DFT results

Pd5Ag2Cu2Sn3 [Imm2], +2.4% uniaxial strain along [001] by HISS → computed band gap 0.0 eV
Ga2TeS [R3m] by rev-vdW-DF2 (remark: without LO-TO splitting) → highest zone-center phonon frequency 294 cm⁻¹
MnRhNiZn [Pmmm] by PBEsol+SOC → net magnetic moment 1.0 μB per atom
In2Ge [Fm-3m] by SCAN (remark: doubtful) → density of states within about 0.2 eV of the Fermi level 0.223 states/eV per atom
C3H3BrO2 [Cmc2_1, #36], pressure: 3 GPa by HSE06+D3 → onset of strong absorption (10 per μm) 3.972 eV, reflectance at 589 nm 9.673 %, refractive index at 589 nm 1.903, extinction coefficient at 589 nm 0.000, refractive index at 193 nm 2.102, extinction coefficient at 193 nm 0.245
Sc4RuNi [I422, #97], pressure: 4 GPa by PET-OMat-S (machine-learned potential) → shear modulus (Hill average) 25.30 GPa, Young's modulus (Hill average) 69.87 GPa, elastic constant C11 135.6 GPa, elastic constant C12 100.6 GPa, elastic constant C13 59.72 GPa, elastic constant C33 169.2 GPa
Pt10FeNi [P2/m, #10] by HSE (remark: not the ground state; doubtful) → volume 15 Å³ per atom
DyPo [R-3m, #166] by GGA-PBEsol → density of states within about 0.4 eV of the Fermi level 2.539 states/eV per atom, largest spin moment on one atom 4.439 μB
Sn6GePb5 [P3m1, #156] by GGA-PBEsol → volume 36 Å³ per atom
MgPb4S5 [R-3m] by PET-MAD-S 1.6 (machine-learned potential) → elastic constant C44 41.20 GPa, Poisson's ratio (Hill average) 0.299, longitudinal speed of sound in a polycrystal 3.768 km/s, transverse speed of sound in a polycrystal 2.016 km/s, elastic Debye temperature 229.6 K
TiAuNiGa [F-43m, #216], constrained to the TiPdNiGa lattice by HSE → net magnetic moment 0.0 μB per atom
CuAg3Zn2Si2S8 [P1, #1], uniaxial strain ε = -1% along [010] by B1WC → computed smallest direct gap 2.438 eV
Co2Ag3Cu2 [C2/m, #12] by EAM (force field) → lowest optical phonon at the zone centre (negative if imaginary) 91.00 cm⁻¹
tetragonal CsAuBr3 perovskite, (001)-plane biaxial strain: -2.4% by r²SCAN → mean electron effective mass 0.13 electron masses
scheelite-type HfGeO4 by HSE → onset of strong absorption (10 per μm) 6.584 eV, reflectance at 589 nm 10.97 %, refractive index at 589 nm 1.990, extinction coefficient at 589 nm 0.000, refractive index at 193 nm 2.534, extinction coefficient at 193 nm 0.038
BSiSbN4 [R3, #146] by GGA-PBEsol → mean electron effective mass 0.68 electron masses
InB4NP4 [R3m], on the lattice of GaB4NP4 by HISS → computed band gap 0.0 eV
Cd3Hg2Se2Te3 [Cm], +0.8% biaxial strain in the (001) plane by GGA-PBEsol (remark: doubtful: it relaxed to a cell whose proportions differ from the given one's by over 8%) → energy relative to the unstrained cell 0.863 meV/atom, mean in-plane stress, positive in tension 0.613 GPa
ZrFeRhIn [F-43m] by LDA → density of states within about 0.2 eV of the Fermi level 0.264 states/eV per atom, mean Fermi velocity 2.642 10⁵ m/s
MgMnGe [P4/nmm, #129] by LDA → density of states within about 0.2 eV of the Fermi level 0.561 states/eV per atom, spin polarisation near the Fermi level 0.66 %, largest spin moment on one atom 1.824 μB [measured: ordered moment = 2.9 μB (powder, for Mn, 2 K, neutron diffraction)]
Ti2CrN3 [I4/mmm, #139], -2.25% biaxial strain in (001), no Poisson relaxation by LDA → density of states within about 0.2 eV of the Fermi level 0.478 states/eV per atom, spin polarisation near the Fermi level 15.20 %, largest spin moment on one atom 1.561 μB, energy relative to the unstrained cell 26.13 meV/atom, mean in-plane stress, positive in tension -20.46 GPa
W2NbS5Te [P3m1, #156] by HSE06+D3(BJ) → volume 18 Å³ per atom
H2V2O5 [C2/m, #12], (001)-plane biaxial strain: -1.2% by PET-OMat-S (machine-learned potential) → energy relative to the unstrained cell 2.553 meV/atom, mean in-plane stress, positive in tension -3.454 GPa
Y4FeRuCo2 [Pm, #6], +1.5% biaxial strain in (010), no Poisson relaxation by GGA-PBEsol → net magnetic moment 0.3 μB per atom
RuNi3GeSi3 [R3] by GGA-PBEsol → density 7.604 g/cm³, mean distance to the nearest neighbour 2.379 Å, lattice constant a 6.387 Å, lattice constant c 8.047 Å, mean distance from the Ni site to its 13 nearest neighbours 2.604 Å
Ta4Co3Ir3Al6 [C2] by r²SCAN → volume 15 Å³ per atom
K5AgO2Se [P4/mmm, #123] by HSE → volume 29 Å³ per atom
Mo4GaPbC2 [P-6m2] by r²SCAN → density 9.891 g/cm³, mean distance to the nearest neighbour 2.312 Å, lattice constant a 3.171 Å, lattice constant c 13.20 Å, mean distance from the Pb site to its 6 nearest neighbours 3.034 Å
Ba4SbO6 [R-3c] by GGA-PBEsol → formation energy -2.3 eV per atom
Dy3Zn3Si2Ge [P-62m, #189] by MACE-MPA-0 (machine-learned potential) → shear modulus (Hill average) 38.92 GPa, Young's modulus (Hill average) 99.96 GPa, elastic constant C11 110.2 GPa, elastic constant C12 56.34 GPa, elastic constant C13 56.31 GPa, elastic constant C33 140.7 GPa
ordered Ga0.375Al0.625Sb0.875As0.125 [R3m, #160] by MACE-MPA-0 (machine-learned potential) (remark: without LO-TO splitting) → highest zone-center phonon frequency 317 cm⁻¹
PtPd15 [P-6m2] by EAM (force field) → lowest optical phonon at the zone centre (negative if imaginary) 55.18 cm⁻¹